Computed values

Sc2InYN4 [P2/m]
functional: PBEsol
remark: doubtful: two programs disagree under PBEsol
hole effective mass (harmonic mean over directions): 0.396 m₀

MoTiW2Te8 [P-6m2], -1.5% uniaxial strain along [11-20]
functional: r²SCAN+rVV10
lowest zone-centre optic mode frequency (negative when imaginary): 13.95 cm⁻¹

InCdTlBr6 [P312]
functional: HSE06
formation energy per atom: -1.0 eV per atom

PtRhTa [P63/mmc]
functional: WC
remark: doubtful: it includes the strain energy of another functional's geometry
formation energy per atom: -0.6 eV per atom

PbO [P213]
functional: CHGNet 0.3.0 (machine-learned potential)
average volume per atom: 21 Å³/atom
experiment: PbO (P4/nmm): volume 19.64 Å³/atom (diffraction)

tungstenite (WS2) [P63/mmc]
functional: PET-OMat-S+D3(BJ) (machine-learned potential)
average volume per atom: 18 Å³/atom
experiment: volume 17.68 Å³/atom (diffraction)

AlMnCr [I4mm]
functional: WC
density of states within about 0.2 eV of the Fermi energy: 0.516 states/eV per atom
mean Fermi velocity ⟨v_F⟩: 3.247 10⁵ m/s

AlCdAgS3 [Cm]
functional: HSE06
formation energy per atom: -0.8 eV per atom

TiTlAu3S4 [P-43m]
functional: vdW-DF3-opt2
Γ-point frequency of the computational cell's topmost phonon branch: 383.6 cm⁻¹

Mo2VB2 [P4/mbm]
functional: PBEsol
average volume per atom: 11 Å³/atom

InAgLaMg [F-43m]
functional: HSE06
density of states within about 0.2 eV of the Fermi energy: 0.345 states/eV per atom
mean Fermi velocity ⟨v_F⟩: 7.783 10⁵ m/s

SnSrF6 [R-3m]
functional: r²SCAN0
theoretical energy gap: 8.6 eV

Ti2BC [Amm2]
functional: PBEsol
density of states within about 0.2 eV of the Fermi energy: 0.377 states/eV per atom
mean Fermi velocity ⟨v_F⟩: 4.152 10⁵ m/s
G_H: 214.7 GPa
E_Hill: 500.9 GPa
Voigt-Reuss-Hill Poisson ratio ν_VRH: 0.167
polycrystalline longitudinal sound velocity: 10.25 km s⁻¹

chalcopyrite GaCuSe2, +2.25% biaxial strain in the (110) plane, other dimensions held
functional: r2SCAN
remark: without LO-TO splitting
top zone-centre optical mode: 230 cm⁻¹
experiment: unstrained GaCuSe2 (I-42d): highest zone-centre phonon 257 cm⁻¹ (polarised infrared reflectivity)

TiTaWC3 [P-6]
functional: BEEF-vdW
theoretical energy gap: 0.0 eV

Ti2SiN [P63/mmc]
functional: LDA
density of states within about 0.2 eV of the Fermi energy: 0.357 states/eV per atom

CuAu-ordered AlGaN2, at 2.5 GPa
functional: r²SCAN+D3(BJ)
average volume per atom: 11 Å³/atom

AuRb3SeS [R3c], on the lattice of K3AuSeS
functional: r2SCAN
remark: without LO-TO splitting
top zone-centre optical mode: 355 cm⁻¹

Tl2RbKO2 [Cm]
functional: HSE06
lowest zone-centre optic mode frequency (negative when imaginary): 49.22 cm⁻¹

Al3FeTi2 [R-3m]
functional: AM05
theoretical energy gap: 0.0 eV

LiTi2 [I4/mmm]
functional: PET-OMAD-S (machine-learned potential)
average volume per atom: 17 Å³/atom

CuPtSb2 [P-3m1]
functional: PBEsol
average volume per atom: 20 Å³/atom

D022 VNi3 [I4/mmm]
functional: HSE06
density of states within about 0.2 eV of the Fermi energy: 0.353 states/eV per atom
mean Fermi velocity ⟨v_F⟩: 4.606 10⁵ m/s

GaZn3Ba2 [Pmm2]
functional: r2SCAN
remark: doubtful: it relaxed to a cell whose proportions differ from the given one's by over 8%
formation energy per atom: -0.3 eV per atom